Simulation summary

Formula; Space group; Method; Volume [Å³ per atom]; expt.
SrPdIn4; Cmcm; DFT (PBEsol); 24.0; -
Ca2GeO4; Fddd; DFT (PBEsol); 13.8; Ca2GeO4 (Pnma): volume 14.46 Å³/atom (295 K, diffraction)
Tl₂ZnSnS₄; C2, monoclinic; DFT (r2SCAN); 26.9; -
TaMoSiC₃; Cm, monoclinic; r2SCAN+D3(BJ)-ATM; 12.3; -
Na₃LiPtO₄; Cm, monoclinic; hybrid DFT (HSE06); 13.1; -
InGaAl4Sb4As2; Cm; DFT (PBEsol); 27.9; -
InGaSbBi; I212121; MACE-MPA-0 (machine-learned potential); 34.3; -
Hf₆FeAs₂; P6̄2m, hexagonal; mBEEF; 18.0; -
Hg₄AgPd₄; I4/mmm, tetragonal; DFT (r2SCAN); 17.9; -
MgHfSn2; R-3m; DFT (PBEsol); 22.3; -
Ba3Be3As2PH3; R3; DFT (PBEsol); 17.6; -
HfZrZn4; Immm; DFT (PBEsol); 16.4; -
MgBe₃Te₄; P4̄3m, cubic; SevenNet-l3i5+D3(BJ) (machine-learned potential); 24.3; -
CsCl-type YbIn; -; DFT (r2SCAN); 26.7; volume 27.60 Å³/atom (diffraction)
Ta2CrWN2; P4mm; DFT (r2SCAN); 11.7; -
Cd5HgS3Te3; Cm; PET-OMAD-S (machine-learned potential); 29.3; -
Na₂ZnSnS₄; I4̄2m, tetragonal; DFT (r2SCAN); 24.7; -
Na2ZnPH; P21/m; hybrid DFT (HSE06); 17.2; -
K₂Mg₂AsSb; P4mm, tetragonal; PET-OMat-S (machine-learned potential); 30.1; -
Mo₅Se₉Te; Cm, monoclinic; rev-vdW-DF2; 21.0; -
Cs2ThI6; P-3m1; hybrid DFT (HSE06); 51.1; -
Au5Cu; P4/mmm; DFT (r2SCAN); 16.5; -
MgScZr2; P4mm; DFT (r2SCAN); 23.3; -
BaSrMgH6; P3m1; hybrid DFT (HSE06); 13.1; -
Y2C3N6; C2/m; DFT (r2SCAN); 12.7; -
CaPtNiGe₂; F222, orthorhombic; DFT (PBEsol); 17.4; -
Co₂Pt₃Ni₄; C2/m, monoclinic; DFT (PBEsol); 12.1; -
KRbAl₂As₂O; P1̄, triclinic; DFT (PBEsol); 23.0; -
Zn₈SeTe₇; Pmm2, orthorhombic; DFT (PBEsol); 27.2; -
La₃YRu₄Pb₄Si₄; Cm, monoclinic; HSEsol; 21.3; -
Ta₂V; P4/mmm, tetragonal; r2SCAN+D3(BJ)-ATM; 16.4; -
Cu₃Au₅In; Imm2, orthorhombic; SOGGA; 15.4; -